DFT results

## rhombohedral InCu₃O₂ [R3̄m]
PBEsol results
volume: 15.4 Å³ per atom

## HfSiO4 [I41/amd]
BLYP results
volume: 11.3 Å³ per atom
lab value: volume = 10.73 Å³/atom (diffraction)

## InGaAl4P2As4 [Cm], +3% biaxial strain in the (100) plane
PET-MAD-S 1.6+D3(BJ) (machine-learned potential) results
volume: 23.6 Å³ per atom

## trigonal SrMgAu₂Ge₂ [P3̄m1]
PET-OMAD-S (machine-learned potential) results
volume: 20.5 Å³ per atom

## trigonal Cd₆S₂SeTe₃ [P3m1]
Stillinger-Weber (force field) results
volume: 29.7 Å³ per atom

## tetragonal ordered In₀.₅Ga₀.₂₅Al₀.₂₅P [P4̄m2]
LDA results
volume: 22.2 Å³ per atom

## tetragonal Al₂SnSe [I4̄2d]
LDA results
volume: 26.3 Å³ per atom

## HfZrTaCu [I4/mmm]
r2SCAN results
volume: 18.7 Å³ per atom

## orthorhombic LaInOSe₂ [Aem2]
AM05 results
volume: 22.6 Å³ per atom

## CaPt3Al2 [P6/mmm]
MS-PBEl results
volume: 17.6 Å³ per atom

## monoclinic ZnAl₂Se₂S₂ [P2]
PBEsol results
volume: 21.7 Å³ per atom

## tetragonal CsNaO [P4/nmm]
TM results
remark: doubtful: it relaxed to a cell whose proportions differ from the given one's by over 8%
volume: 20.6 Å³ per atom

## monoclinic LiCuP₂ [C2/m]
HSE06 results
volume: 18.0 Å³ per atom

## tetragonal SrNi₂Si₂N [I4/mmm], uniaxial strain ∥ [100]: +3%
r2SCAN results
volume: 14.6 Å³ per atom

## AlPSeS2 [C2/m]
PET-OMAD-S+D3(BJ) (machine-learned potential) results
volume: 21.6 Å³ per atom

## tetragonal V₃Mo₂ [I4/mmm]
PET-OMAD-S (machine-learned potential) results
volume: 13.8 Å³ per atom